crystal & symmetry & case & theory & remark & result & lab value \\
\hline
TlF$_{3}$(010) surface & Pnma & 10.6 Å thick film & PBEsol & - & surface energy per unit area 0.2 J/m2 & - \\
SnZrS$_{3}$ & Pnma & tantalum substituting for zirconium, 1-in-8 replacement & BLYP & - & theoretical maximum gap around the Fermi energy 0.825 eV; theoretical HOMO-LUMO gap 0.000 eV & undoped SnZrS3 (Pnma): band gap = 1.21 eV (powder, optical measurement) \\
RhCo6Pt & P4/mmm & - & PBEsol & - & theoretical bandgap 0.0 eV & - \\
La$_{2}$AlGa & Cmcm & - & PET-OMAD-S (machine-learned potential) & - & mean atomic volume 25 Å³ per atom & - \\
La$_{3}$Ag$_{2}$Al$_{7}$ & R$\bar{3}$m & neutral aluminum vacancy (6-fold site), 48 atoms/cell & r²SCAN & - & average nearest-neighbor outward relaxation at the defect site 0.022 angstrom; maximum host-atom displacement 0.096 angstrom & - \\
NbCuSn & Pnma & - & HSEsol+SOC & - & density of electronic states g(E) within roughly 0.4 eV on either side of the Fermi level 0.195 states/eV per atom & - \\
PdAuBi$_{6}$(11$\bar{2}$0) surface & R$\bar{3}$ & 3.5 Å thick film & PBEsol & - & surface energy per unit area 0.5 J/m2 & - \\
HfZr3Al2C2 & P3m1 & F substituting for C (next to 6 Zr), 1 in 8 & r²SCAN & - & cell length a 3.297 angstrom; lattice parameter c 14.50 angstrom; ⟨d$_{NN}$⟩ (dopant site, 6-fold coordination) 2.397 angstrom; relative change in volume per atom -0.691 % & - \\
Th$_{3}$P$_{4}$ & I$\bar{4}$3d & selenium substituting for phosphorus, 1-in-16 replacement & LDA & - & substitution energy -0.7 eV & - \\
beta-GaSe & - & tantalum substituting for selenium, 1-in-16 replacement & rVV10 & doubtful: the cell isn't fully relaxed & substitution energy 4.8 eV & - \\
kesterite Cu$_{2}$ZnSnSe$_{4}$ & - & chromium substituting for copper (site 1 of 2), 1-in-8 replacement & PBEsol & doubtful: the moment doesn't fit the electron count, so bands are partly filled on this k-mesh & net spin magnetisation per cell 4.63 μB; maximum local spin moment 3.396 μB & - \\
Ta5Co & C2/m & (100) surface, 9.6 Å film & HSE12s & doubtful: it includes the strain energy of another functional's geometry & surface energy per unit area 1.8 J/m2 & - \\